B3LYP predicts that alpha-InCl (space group P213) (remark: it relaxed far from the starting structure) has an atomic volume of 36.7 Å3/atom. As measured, it has a volume of 29.56 Å³/atom (diffraction).

PBEsol, at 300 K with vibrations, on the crystal relaxed again in that gives hexagonal close-packed Re an atomic volume of 14.6 Å3/atom. In the lab, it shows a volume of 14.71 Å³/atom (diffraction).

HSEsol gives Tl4Nb2S11 (space group P-1, triclinic) an atomic volume of 25.6 Å3/atom. In experiments on Tl4Nb2S11 (P-1), the volume is 25.44 Å³/atom (diffraction).

DFT-LDA gives perovskite NaOsO3 an atomic volume of 10.4 Å3/atom.